Crystal & Symmetry & Case & Theory & Remark & Result & observed \\
\hline
Cs$_{4}$H$_{3}$Br & Pmmm & - & DFT-LDA & - & bulk modulus K 13 GPa & - \\
CdSn4Se5 & I4/m & - & GGA-PBEsol & - & bulk modulus K 55 GPa & - \\
Cr$_{2}$FeS$_{4}$ & C2/m & at p = 12 GPa & HSE03 & - & volume 12.3 Å3/atom & Cr2FeS4 (Fd-3m) at ambient pressure: volume = 17.85 Å³/atom (diffraction) \\
PdNiV$_{8}$ & Cmmm & - & PET-OMat-S (machine-learned potential) & - & enthalpy of formation -0.06 eV atom⁻¹ & - \\
ordered Sr$_{0.5}$Ca$_{0.5}$AuP & P$\bar{3}$m1 & - & PET-OMAD-S (machine-learned potential) & - & enthalpy of formation -0.94 eV atom⁻¹ & - \\
ordered Cd$_{0.2}$Zn$_{0.8}$S & R3m & - & GGA-PBEsol & - & C$_{13}$ 46.69 GPa; C$_{33}$ 137.3 GPa; C$_{44}$ 25.12 GPa; Poisson's ratio (Voigt–Reuss–Hill average) 0.324; longitudinal acoustic velocity (polycrystalline average) 5.084 km s⁻¹; polycrystalline transverse sound velocity 2.597 km s⁻¹ & - \\
MgAuLaSb$_{2}$ & P3m1 & - & HSE & - & softest optical mode frequency at q = 0 (negative if unstable) 50.35 1/cm & - \\
In2Al2PSb3 & P3m1 & - & HSE & - & volume 29.7 Å3/atom & - \\
ordered Hg$_{0.75}$Zn$_{0.25}$Se$_{0.5}$S$_{0.25}$Te$_{0.25}$ & Cm & - & Stillinger-Weber (force field) & - & G$_{H}$ 21.20 GPa; Hill Young's modulus E$_{H}$ 56.63 GPa; highest Gamma-point phonon wavenumber of the calculated cell 385.2 1/cm; mixing enthalpy with respect to R3m Hg$_{3}$ZnS$_{3}$Te and R3m Hg$_{3}$ZnSe$_{3}$Te 1.361 meV per atom; Poisson's ratio (Voigt–Reuss–Hill average) 0.336; longitudinal acoustic velocity (polycrystalline average) 3.382 km s⁻¹ & - \\
GaIr & P6$_{3}$/mmc & - & DFT-LDA & - & volume 15.4 Å3/atom & GaIr (Pm-3m): volume = 13.55 Å³/atom (diffraction) \\
WZr$_{2}$HfN$_{4}$ & P2/m & - & PET-OMat-S (machine-learned potential) & - & G$_{H}$ 106.2 GPa; Hill Young's modulus E$_{H}$ 282.1 GPa; Poisson's ratio (Voigt–Reuss–Hill average) 0.328; longitudinal acoustic velocity (polycrystalline average) 6.176 km s⁻¹; polycrystalline transverse sound velocity 3.127 km s⁻¹; Debye temperature from elastic wave velocities 462.6 K & - \\
Mg2HgZn3Te6 & P3m1 & - & MACE-MPA-0 (machine-learned potential) & - & softest optical mode frequency at q = 0 (negative if unstable) 20.31 1/cm & - \\
GaIn$_{2}$N$_{3}$ & P3m1 & - & r²SCAN & - & volume 14.2 Å3/atom & - \\
GaPtHf & P$\bar{6}$m2 & - & MS2 & - & density of electronic states g(E) within roughly 0.2 eV on either side of the Fermi level 0.533 states/eV per atom; avg. Fermi velocity v$_{F}$ 4.996 10⁵ m/s & - \\
MoMg$_{2}$O$_{5}$ & Cmcm & - & rMS-RPBEl & - & calculated energy gap 1.95 eV & - \\
pyrochlore-type Sc$_{2}$Si$_{2}$O$_{7}$ & - & (111) biaxial strain, ε = -3% & HSE06+BSE & - & E$_{B}$ of the lowest-lying direct exciton 0.798 eV; lowest bright exciton energy 5.150 eV; refractive index at λ = 589 nm from the Bethe–Salpeter equation 2.064 & unstrained Sc2Si2O7 (thortveitite, C2/m): refractive index = 1.756 (single crystal, at 589 nm, least principal value) \\
MgCdO2 & R3m & - & mBJ & - & calculated energy gap 2.40 eV & - \\
CoNi3Mn2 & P2/m & on the lattice of CoNi3Al2 & r²SCAN & - & magnetization M 1.92 Bohr magnetons per atom & - \\
Pt$_{2}$FeMg & P4/mmm & (001) biaxial strain, ε = +1% & EAM (force field) & doubtful: it relaxed to a cell whose proportions differ from the given one's by over 8% & volume 15.2 Å3/atom & - \\
ordered HfSeTe$_{0.75}$S$_{0.25}$ & P3m1 & - & rVV10 & - & enthalpy of formation -1.12 eV atom⁻¹ & - \\
ordered Cs$_{0.5}$K$_{1.5}$Se & P$\bar{4}$m2 & - & GGA-PBEsol & - & n$_{∞}$ (orientational average) 1.863 & - \\
ordered Cd$_{0.75}$Zn$_{0.25}$S$_{0.75}$Te$_{0.25}$ & Pm & +1% equibiaxial strain in (010), other strain components zero & r²SCAN & without LO-TO splitting & top zone-centre optical mode 288 1/cm & - \\
Mn$_{3}$BeSe$_{4}$ & Cm & - & GGA-PBEsol & - & volume 21.2 Å3/atom & - \\
YInSc$_{2}$N$_{4}$ & C2/m & - & GGA-PBEsol & - & directionally averaged hole effective mass (harmonic mean) 0.551 mₑ; G$_{H}$ 122.5 GPa; Hill Young's modulus E$_{H}$ 302.5 GPa; Poisson's ratio (Voigt–Reuss–Hill average) 0.235; longitudinal acoustic velocity (polycrystalline average) 7.735 km s⁻¹ & - \\